Simulation summary

When Al₂PSb in R3m (-0.5% biaxial strain in the (10-10) plane) is calculated with GGA-PBEsol, the frequency of the lowest Γ-point optical mode (negative values denote imaginary frequencies) is 67.31 cm^-1.
We ran r2SCAN meta-GGA on MnAu2Al in Fm-3m and found that its average volume per atom is 16.3 Å³/atom.
When N₂ScY in P4/mmm (+1.6% uniaxial strain along [110], other dimensions held) is calculated with PBE0, the calculated band-gap energy is 1.71 eV.
We ran PET-OMat-S (machine-learned potential) on CdZnS2 in P-4m2 (-1% uniaxial strain along [110]) and found that its average volume per atom is 23.0 Å³/atom.
When cubic perovskite O₃PbTi is calculated with DFT-LDA, the bulk modulus B is 206 GPa. As measured, O3PbTi (tetragonal perovskite, P4mm) has a bulk modulus of 88 GPa (single crystal, Brillouin light scattering).
When AlCuNiRu in P4mm (-1% uniaxial strain along [001]) is calculated with SevenNet-0 (machine-learned potential) (remark: doubtful: it relaxed to a cell whose proportions differ from the given one's by over 8%), the average volume per atom is 12.5 Å³/atom.
When 3C-CSi in F-43m (-1.5% uniaxial strain along [001]) is calculated with PET-OMAD-S (machine-learned potential) (remark: without LO-TO splitting), the highest optical phonon frequency at Γ is 790 cm^-1. Experimentally, unstrained CSi (3C (zinc blende), F-43m) has a highest zone-centre phonon of 797.5 cm⁻¹ (292 K, FTIR reflectance).
We ran PET-MAD-S 1.6 (machine-learned potential) on SnGe3 in P3m1 and found that its average volume per atom is 26.1 Å³/atom.
We ran r2SCAN meta-GGA on MoO₆Re in P4/nmm (-3% biaxial strain in the (001) plane) and found that its average volume per atom is 13.4 Å³/atom.
We ran GGA-PBE on InGaAl2N4 in Pm (+2.4% biaxial strain in the (010) plane) and found that its average electron effective mass is 0.18 m₀.
We ran PET-OMat-S (machine-learned potential) on hexagonal-diamond Ge in P63/mmc and found that its average volume per atom is 24.0 Å³/atom. Experimentally, Ge (Fd-3m) has a volume of 22.64 Å³/atom (298 K, diffraction).
We ran GGA-PBEsol on Cs₂F₆Nb in P-3m1 and found that its average volume per atom is 18.9 Å³/atom. Experimentally, it has a volume of 19.50 Å³/atom (293 K, diffraction).